Simulation summary

Crystal & Symmetry & System & Method & Remark & Result & experimental value \\
\hline
SnSi2CO8 & P-4m2 & - & SCAN & - & m$_{e}$* 0.74 m_e & - \\
Ga$_{2}$TeSe & P$\bar{6}$m2, hexagonal & - & optB86b-vdW & doubtful: it includes the strain energy of another functional's geometry & formation energy from the elements -0.41 eV per atom & - \\
MoWS$_{4}$ & P$\bar{6}$m2, hexagonal & uniaxial [11$\bar{2}$0] strain of +1% & GW (G₀W₀@PBE) & - & calculated VBM–CBM gap 1.26 eV & unstrained MoWS4 (alloy, P63/mmc): band gap 1.4 eV (photoluminescence at ambient conditions) \\
GeSi$_{7}$C$_{8}$ & R3m, rhombohedral & uniaxial [0001] strain of -3% & GFN1-xTB (tight binding) & - & hole effective mass m$_{h}$* harmonically averaged over directions 0.780 m_e & - \\
BN & P$\bar{6}$m2, hexagonal & P = 8 GPa & LDA & - & volume per atom 7.6 Å3/atom & BN (F-43m) at ambient pressure: volume 5.91 Å³/atom (diffraction) \\
Pb$_{2}$Cs$_{2}$Cl$_{5}$Br & Cmmm, orthorhombic & +1.5% [010]/[100] shear strain & PBE & - & calculated E$_{g}$ (direct) 1.831 eV & - \\
Se$_{3}$MoO$_{12}$ & P4, tetragonal & - & PBEsol & doubtful: the gap is so narrow that the bands may be crossed or inverted & calculated VBM–CBM gap 0.10 eV & - \\
Mg3ZnS4 & Pm-3m & -0.75% biaxial strain in the (001) plane & PBEsol & - & volume per atom 16.8 Å3/atom & - \\